DFT results

[PBEsol on HSE06 bands + SOC] SiSn [Imm2], at 1 GPa: hole mobility at 300 K (mean over directions) = 2981 cm²/(V s)
[PBEsol on HSE06 bands + SOC] B2AsSb [No. 160], +1.6% biaxial strain in the (0001) plane (remark: doubtful): hole mobility at 300 K (mean over directions) = 3161 cm²/(V s), hole mobility at 300 K (normal to the strained plane) = 1348 cm²/(V s)
[PBEsol on HSE06 bands + SOC] cubic InN, +1.2% uniaxial strain along [111] (remark: doubtful): hole mobility at 300 K (mean over directions) = 111.4 cm²/(V s), hole mobility at 300 K (along the stress) = 58.71 cm²/(V s), hole mobility at 300 K (across the stress, on average) = 137.8 cm²/(V s); vs experiment: unstrained InN (wurtzite, P63mc): hole mobility = 30 cm²/(V s) (300 K)
[PBEsol on HSE06 bands + SOC] AlBP2 [No. 115] (remark: doubtful): hole mobility at 300 K (mean over directions) = 466.4 cm²/(V s), hole mobility at 300 K (along c) = 452.7 cm²/(V s)
[PBEsol on HSE06 bands + SOC] wurtzite BeS, +0.75% biaxial strain in the (11-20) plane: hole mobility at 300 K (mean over directions) = 177.0 cm²/(V s), hole mobility at 300 K (in the strained plane, on average) = 109.6 cm²/(V s), hole mobility at 300 K (normal to the strained plane) = 311.9 cm²/(V s)
[PBEsol on HSE06 bands + SOC] alpha-SnS [Pnma], -1.5% biaxial strain in the (001) plane (remark: doubtful): hole mobility at 300 K (mean over directions) = 26.84 cm²/(V s), hole mobility at 300 K (normal to the strained plane) = 37.14 cm²/(V s); vs experiment: unstrained SnS (Pnma): hole mobility = 90 cm²/(V s) (295 K)
[PBEsol on HSE06 bands + SOC] ZnGeS2 [No. 160] (remark: doubtful): hole mobility at 300 K (mean over directions) = 23.44 cm²/(V s), hole mobility at 300 K (in the basal plane) = 16.40 cm²/(V s), hole mobility at 300 K (along c) = 37.51 cm²/(V s)
[PBEsol on HSE06 bands + SOC] LiZnPS4 [No. 82]: hole mobility at 300 K (mean over directions) = 19.10 cm²/(V s), hole mobility at 300 K (in the basal plane) = 19.89 cm²/(V s), hole mobility at 300 K (along c) = 17.53 cm²/(V s)
[PBEsol on HSE06 bands + SOC] LiScPtSi [No. 216], +1% biaxial strain in the (001) plane: hole mobility at 300 K (mean over directions) = 150.1 cm²/(V s), hole mobility at 300 K (in the strained plane, on average) = 147.0 cm²/(V s), hole mobility at 300 K (normal to the strained plane) = 156.4 cm²/(V s)
[PBEsol on HSE06 bands + SOC] TiSi2C3 [I-4m2] (remark: doubtful): hole mobility at 300 K (mean over directions) = 283.7 cm²/(V s), hole mobility at 300 K (in the basal plane) = 243.9 cm²/(V s), hole mobility at 300 K (along c) = 363.1 cm²/(V s), hole mobility at 300 K (along the stress) = 363.1 cm²/(V s), hole mobility at 300 K (across the stress, on average) = 243.9 cm²/(V s)
[PBEsol on HSE06 bands + SOC] BSe [R-3m], -2% biaxial strain in the (0001) plane (remark: doubtful): hole mobility at 300 K (mean over directions) = 249.2 cm²/(V s), hole mobility at 300 K (normal to the strained plane) = 492.9 cm²/(V s)
[PBEsol on HSE06 bands + SOC] hexagonal GaP, -0.8% uniaxial strain along [11-20]: hole mobility at 300 K (mean over directions) = 339.9 cm²/(V s), hole mobility at 300 K (along the stress) = 636.0 cm²/(V s), hole mobility at 300 K (across the stress, on average) = 191.8 cm²/(V s); vs experiment: unstrained GaP (sphalerite, F-43m): hole mobility = 150 cm²/(V s) (293 K)